First-principles data

* tetragonal Hf2O6PbSn (P4/mmm): GGA-PBEsol (remark: doubtful) direction-averaged hole mass mh (harmonic mean) 0.419 m_e
* ZrSi4GeN8 (I-4), +1.6% biaxial strain in the (001) plane, other dimensions held: r²SCAN (remark: doubtful) direction-averaged hole mass mh (harmonic mean) 2.079 m_e
* half-Heusler FeSbTa: WC direction-averaged hole mass mh (harmonic mean) 0.934 m_e, Hill-averaged shear modulus GH 97.98 GPa, Young's modulus (Voigt–Reuss–Hill average) 251.8 GPa, c11 359.2 GPa, c12 112.8 GPa
* monoclinic As3Cd2I (C2/c): PBE+D3(BJ) direction-averaged hole mass mh (harmonic mean) 0.521 m_e
* monoclinic ordered Ga0.5Al0.5N (Pm), (010)-plane biaxial strain: +1.2%: GGA-PBEsol (remark: doubtful) direction-averaged hole mass mh (harmonic mean) 0.635 m_e
* tetragonal ordered Ba0.5Sr0.5TiO3 (P4mm): GGA-PBEsol direction-averaged hole mass mh (harmonic mean) 1.290 m_e
* trigonal ordered Na0.5Li0.5Se (P-3m1): GGA-PBEsol (remark: doubtful: the gap is so narrow that the bands may be inverted) direction-averaged hole mass mh (harmonic mean) 0.941 m_e
* rhombohedral ordered Mg0.25Zn0.75S0.75Se0.25 (R3m), under uniaxial strain of +0.5% in the [1-100] direction: GGA-PBEsol direction-averaged hole mass mh (harmonic mean) 0.391 m_e, strain energy per atom 0.103 meV atom⁻¹, uniaxial normal stress (compression negative) 0.394 GPa
* orthorhombic AlInN3Sc (Imm2): GGA-PBEsol direction-averaged hole mass mh (harmonic mean) 0.520 m_e
* triclinic SSeSn (P1), (001)-plane biaxial strain: +0.5%: PBE+D3(BJ) direction-averaged hole mass mh (harmonic mean) 0.580 m_e, strain energy per atom 0.445 meV atom⁻¹, mean in-plane stress (negative in compression) 0.627 GPa
* trigonal BaMg2P2 (P-3m1): r²SCAN direction-averaged hole mass mh (harmonic mean) 0.374 m_e
* triclinic GeO6SiSn (P1), (010)-plane biaxial strain: +2.4%: LDA (remark: doubtful) direction-averaged hole mass mh (harmonic mean) 4.284 m_e
* ordered W0.5Mo0.5S2, 2D sheet, biaxially strained in plane by -0.75%: GLLB-SC direction-averaged hole mass mh (harmonic mean) 0.493 m_e
* cubic Ba2NbO6Y (Fm-3m), under uniaxial strain of -0.75% in the [111] direction: GGA-PBE (remark: doubtful) direction-averaged hole mass mh (harmonic mean) 1.453 m_e
* Na2PtO2 (Immm), +1.2% biaxial strain in the (001) plane: LDA (remark: doubtful) direction-averaged hole mass mh (harmonic mean) 2.377 m_e
* orthorhombic ordered MoSe1.5Te0.5 (Imm2), +3% (010) biaxial strain, out-of-plane dimension fixed: LDA (remark: doubtful: the gap is so narrow that the bands may be inverted) direction-averaged hole mass mh (harmonic mean) 0.925 m_e
* Cs2Pt3S2Se2 (Fmm2), -3% uniaxial strain along [100]: GGA-PBEsol direction-averaged hole mass mh (harmonic mean) 0.999 m_e, strain energy per atom 3.091 meV atom⁻¹, uniaxial normal stress (compression negative) -1.180 GPa
* La2YAl3O9 (P4/mmm): LAK (remark: doubtful) direction-averaged hole mass mh (harmonic mean) 1.412 m_e
* Ba2ZrTiO6 (P4/mmm), +3.6% shear strain between [100] and [001]: GGA-PBE direction-averaged hole mass mh (harmonic mean) 1.198 m_e
* BaCdAsF (P4/nmm), +1% uniaxial strain along [001]: rev-vdW-DF2 direction-averaged hole mass mh (harmonic mean) 0.355 m_e, strain energy per atom 0.294 meV atom⁻¹, uniaxial normal stress (compression negative) 0.399 GPa
* monoclinic Al2Ga2O8Sn (C2/m): GGA-PBEsol direction-averaged hole mass mh (harmonic mean) 3.008 m_e
* beta-InSe (P63/mmc): PBEsol+D3 direction-averaged hole mass mh (harmonic mean) 0.095 m_e, Hill-averaged shear modulus GH 15.41 GPa, Young's modulus (Voigt–Reuss–Hill average) 39.93 GPa, c11 66.14 GPa, c12 24.40 GPa; vs expt.: InSe (hexagonal): hole mass = 0.5 m_e (in the basal plane)
* 3R-MoS2 (R3m), +1% (0001) biaxial strain, out-of-plane dimension fixed: PBE+D3(BJ) direction-averaged hole mass mh (harmonic mean) 0.653 m_e, strain energy per atom 2.762 meV atom⁻¹, mean in-plane stress (negative in compression) 2.798 GPa; vs expt.: unstrained MoS2 (2H, P63/mmc): hole mass = 0.8 m_e (in the basal plane, 20 K, ARPES)
* monoclinic O9Pb3SnTi2 (Pm): GGA-PBEsol (remark: doubtful) direction-averaged hole mass mh (harmonic mean) 0.568 m_e
* monoclinic Al3Ga2N6Y (Cm): r²SCAN direction-averaged hole mass mh (harmonic mean) 1.386 m_e
* rock-salt AgBr (Fm-3m), +0.5% biaxial strain in the (111) plane: GFN1-xTB (tight binding) (remark: doubtful) direction-averaged hole mass mh (harmonic mean) 0.699 m_e; vs expt.: unstrained AgBr (Fm-3m): hole mass = 0.79 m_e (single crystal, polaron mass; one of two values from band anisotropy, cyclotron resonance)
* monoclinic GeO8Ti2Zr (Cm), [100], [010] shear strain component = +4.5%: LDA (remark: doubtful) direction-averaged hole mass mh (harmonic mean) 2.532 m_e
* orthorhombic PbSSeZn (Pmm2): GGA-PBE direction-averaged hole mass mh (harmonic mean) 0.595 m_e
* orthorhombic Bi2O6W (Cmce): GLLB-SC (remark: doubtful) direction-averaged hole mass mh (harmonic mean) 2.570 m_e
* trigonal MgPb2Se2Te (P-3m1), under uniaxial strain of +2.4% in the [0001] direction: r²SCAN direction-averaged hole mass mh (harmonic mean) 0.238 m_e, strain energy per atom 2.964 meV atom⁻¹, uniaxial normal stress (compression negative) 1.447 GPa
* monoclinic GeN4Si2 (Pm), under uniaxial strain of -3% in the [001] direction: AM05 direction-averaged hole mass mh (harmonic mean) 1.183 m_e
* layered Li2MnO3, under uniaxial strain of +0.8% in the [010] direction: PBE+U (remark: doubtful) direction-averaged hole mass mh (harmonic mean) 1.993 m_e